{"compound": "PtTe", "space_group": "R-3m", "system": "(0001) biaxial strain, ε = +1.6%", "expt.": "PtTe (R-3m): highest zone-centre phonon 185.1 cm⁻¹ (film, Raman)", "method": "r²SCAN+D3(BJ)", "remark": "without LO-TO splitting", "highest zone-center phonon [cm-1]": 174}
{"compound": "Ba2RuN2", "space_group": "I4/mmm", "method": "HSE06", "computed smallest direct gap [eV]": 0.345}
{"compound": "SnGe5C2", "space_group": "R3m", "system": "under biaxial strain of +1.5% in the (0001) plane, other dimensions fixed", "method": "PBEsol", "remark": "without LO-TO splitting", "highest zone-center phonon [cm-1]": 874}
{"compound": "Rb3LuCl6", "space_group": "R-3", "method": "optPBE-vdW", "electron effective mass [m_e]": 0.47}
{"compound": "KNaRbIrH6", "space_group": "F-43m", "method": "PET-OMat-S+D3(BJ) (machine-learned potential)", "lowest optical phonon at the zone centre (negative if imaginary) [cm⁻¹]": -292.6}
{"compound": "Zr4NiCu", "space_group": "P4/mmm", "method": "PBEsol", "lowest optical phonon at the zone centre (negative if imaginary) [cm⁻¹]": 74.15}
{"compound": "ZnInGaHfN4", "space_group": "Pm", "method": "PBEsol", "elastic Debye temperature [K]": 384.2}
{"compound": "CsKAgAs", "space_group": "Ama2", "method": "HSE06", "bulk modulus [GPa]": 18}